HISS predicts that MgSc2Rh (P4mm) (at 6 GPa) has a mean atomic volume of 19 Å³/atom.
DFT (r2SCAN) gives Pd3Pt3Ag2 (No. 10) a mean atomic volume of 15 Å³/atom.
PET-OMAD-S (machine-learned potential) gives MgS2 (No. 205) ((001) plane strained biaxially by +2%) a mean atomic volume of 19 Å³/atom.
DFT (PBEsol) predicts that cubic CsCdCl3 (Pm-3m) has a mean atomic volume of 28 Å³/atom. Experimentally, it has a volume of 28.12 Å³/atom (diffraction).
DFT (PBEsol) gives AlSnO3 (No. 162) a mean atomic volume of 14 Å³/atom.
DFT (r2SCAN) gives SrMgPt2Si2 (No. 164) a mean atomic volume of 19 Å³/atom.
MS-B86bl gives NbZrCu2 (P4mm) a mean atomic volume of 16 Å³/atom.
HSE06+D3(BJ) gives TaTi2S5Se (No. 156) a mean atomic volume of 18 Å³/atom.
hybrid DFT (HSE06) gives HfZrTi2Si4 (No. 6) a mean atomic volume of 16 Å³/atom.
DFT (PBEsol) gives GeSSe (Cc) a mean atomic volume of 25 Å³/atom.
rVV10 predicts that Be4Br6ICl (No. 1) has a mean atomic volume of 27 Å³/atom.
PBEsol+D3(BJ) predicts that InGa2N3 (No. 156) ((0001) plane strained biaxially by +1.2%) has a mean atomic volume of 13 Å³/atom.
WC predicts that ScCu4In (No. 216) has a mean atomic volume of 14 Å³/atom.
MACE-MPA-0 (machine-learned potential) predicts that Al3NPAs (No. 156) (at 8 GPa) has a mean atomic volume of 16 Å³/atom.
PET-MAD-S 1.6 (machine-learned potential) predicts that NaBrF2 (No. 194) has a mean atomic volume of 18 Å³/atom.
BEEF-vdW gives Sb2CrO2Te3 (No. 139) a mean atomic volume of 22 Å³/atom.
GFN1-xTB (tight binding) predicts that Sn2GeSi9 (P3m1) has a mean atomic volume of 24 Å³/atom.
r²SCAN+D3(BJ)-ATM predicts that La4Se3O4 (No. 38) has a mean atomic volume of 21 Å³/atom. In experiments on it, the volume is 21.02 Å³/atom (298 K, diffraction).
DFT (PBEsol) predicts that Hg2MnZnS2Se2 (No. 1) ((001) plane strained biaxially by +3%) has a mean atomic volume of 25 Å³/atom.
rev-vdW-DF2 predicts that Ba2SrIn (No. 123) has a mean atomic volume of 48 Å³/atom.
DFT (r2SCAN) predicts that Ba4SSe3 (P4/mmm) has a mean atomic volume of 36 Å³/atom.
DFT (r2SCAN) predicts that Ca2AuCu (No. 225) has a mean atomic volume of 23 Å³/atom.
DFT (PBEsol) predicts that YAgSe2 (No. 12) ((010) plane strained biaxially by +1%) has a mean atomic volume of 25 Å³/atom.
DFT-LDA gives Al3BN4 (No. 215) a mean atomic volume of 9 Å³/atom.
DFT (PBEsol) predicts that ordered CaS0.5Se0.5 (No. 160) has a mean atomic volume of 24 Å³/atom.
OFR2 gives ScZn2In (No. 123) a mean atomic volume of 18 Å³/atom.
DFT (r2SCAN) gives Sr2AlO4 (No. 139) a mean atomic volume of 13 Å³/atom.
SG4 gives SrPdCuGe2 (No. 119) (at 4 GPa) a mean atomic volume of 18 Å³/atom.
DFT (PBEsol) gives TiV3NiZn (I4/mmm) a mean atomic volume of 13 Å³/atom.
rMS-RPBEl gives Cs2H2SSe (No. 1) (remark: doubtful) a mean atomic volume of 38 Å³/atom.
DFT (PBEsol) gives Rh5Ir (P4/mmm) a mean atomic volume of 14 Å³/atom.
r²SCAN+rVV10 predicts that Cu2ZnGeTe3S (Cm) (+2.4% uniaxial strain along [010]) has a mean atomic volume of 25 Å³/atom.